DFT results

[PBE+U] Ni3V4O6F6 (C2, monoclinic): mean atomic volume = 13.3 Å³/atom
[DFT (PBE)] BaHgO2 (R-3m, rhombohedral), +0.8% uniaxial strain parallel to [1-100]: mean atomic volume = 25.1 Å³/atom [experiment: unstrained BaHgO2 (P6322): volume = 20.59 Å³/atom (diffraction)]
[PET-OMAD-S+D3(BJ) (machine-learned potential)] ordered Hf0.5Zr0.5O2 (Pc, monoclinic), (001)-plane biaxial strain: -1.5%: mean atomic volume = 10.7 Å³/atom
[DFT (PBE)] PbClBr (P4/nmm, tetragonal): mean atomic volume = 31.7 Å³/atom
[MACE-MPA-0 (machine-learned potential)] MnFe (P4/mmm, tetragonal), +2.4% uniaxial strain parallel to [001]: mean atomic volume = 10.9 Å³/atom
[DFT (r2SCAN)] HfTaMoC3 (P-3m1, trigonal), pressure: 15 GPa: mean atomic volume = 10.8 Å³/atom
[DFT (PBEsol)] ordered CdSe0.5Te0.5 (R-3m, rhombohedral), (0001)-plane biaxial strain: -2.4%: mean atomic volume = 24.1 Å³/atom
[PET-OMat-S (machine-learned potential)] B20 nickel monosilicide: mean atomic volume = 11.4 Å³/atom [experiment: NiSi (Pnma): volume = 12.09 Å³/atom (diffraction)]
[DFT (LDA)] CuAsH4 (Cmmm, orthorhombic), pressure: 4 GPa: mean atomic volume = 8.0 Å³/atom
[PET-MAD-S 1.6+D3(BJ) (machine-learned potential)] AlB5N6 (P-62m, hexagonal), +3% uniaxial strain parallel to [1-100]: mean atomic volume = 9.7 Å³/atom
[DFT (PBE)] RuNiGeSi (P2_1, monoclinic), -0.5% uniaxial strain parallel to [010]: mean atomic volume = 13.1 Å³/atom
[PET-OMat-S (machine-learned potential)] YbO (Fm-3m): mean atomic volume = 13.0 Å³/atom [experiment: volume = 14.35 Å³/atom (diffraction)]
[DFT (PBE)] ordered Ge0.5Si0.5O2 (Fmmm, orthorhombic), pressure: 6 GPa: mean atomic volume = 19.1 Å³/atom
[DFT (PBE)] HfZr4TiN6 (Cm, monoclinic), (100)-plane biaxial strain: -3.6%: mean atomic volume = 11.2 Å³/atom
[SevenNet-l3i5 (machine-learned potential)] Mn2AuZn (P4/mmm, tetragonal) (remark: doubtful: it relaxed to a cell whose proportions differ from the given one's by over 8%): mean atomic volume = 15.7 Å³/atom
[DFT (PBE)] Mo3FeN4 (P2/m), -3% uniaxial strain along [010]: mean atomic volume = 9.7 Å³/atom
[rigid-ion Morse (force field)] ordered Sn0.25Si0.75O2 (C2, monoclinic), (001)-plane biaxial strain: -1.2%: mean atomic volume = 14.4 Å³/atom
[DFT (PBEsol)] ordered Ba0.5Sr0.5TiO3 (Pmm2, orthorhombic): mean atomic volume = 12.3 Å³/atom
[PET-MAD-S 1.6+D3(BJ) (machine-learned potential)] 1T-hafnium(IV) sulfide, (0001)-plane biaxial strain: -3%: mean atomic volume = 21.4 Å³/atom
[PET-OMat-S (machine-learned potential)] HfPd (Pm-3m): mean atomic volume = 18.3 Å³/atom
[PBE+D3(BJ)] PbAl2TiO6 (P-3m1, trigonal): mean atomic volume = 11.3 Å³/atom
[DFT (PBE)] MnFePd6 (Fm-3m, cubic): mean atomic volume = 14.9 Å³/atom
[DFT (PBEsol)] LaB6 (Pm-3m): mean atomic volume = 10.1 Å³/atom [experiment: volume = 10.26 Å³/atom (diffraction)]
[DFT (PBEsol)] Ga6P5As (P3m1, trigonal): mean atomic volume = 20.5 Å³/atom
[DFT (r2SCAN)] Cd5PbS5Se (P3m1), at 0.5 GPa: mean atomic volume = 27.2 Å³/atom
[PBE+U] SrMn2F8 (I422, tetragonal): mean atomic volume = 15.7 Å³/atom
[PET-OMat-S (machine-learned potential)] L12 Pd3Fe, (001)-plane biaxial strain: +2.4%: mean atomic volume = 14.9 Å³/atom
[PET-OMat-S (machine-learned potential)] InGa2P3 (Imm2): mean atomic volume = 22.6 Å³/atom
[DFT (PBEsol)] BaZrO2Cl2 (P4mm): mean atomic volume = 18.7 Å³/atom
[rigid-ion Morse (force field)] Sn3SiO8 (R-3), +1.5% biaxial strain in the (10-10) plane: mean atomic volume = 10.5 Å³/atom
[MACE-MPA-0 (machine-learned potential)] Fe3Cu3Sb2 (P-4m2, tetragonal): mean atomic volume = 14.2 Å³/atom
[DFT (r2SCAN)] zinc blende hafnium(IV) carbide: mean atomic volume = 15.9 Å³/atom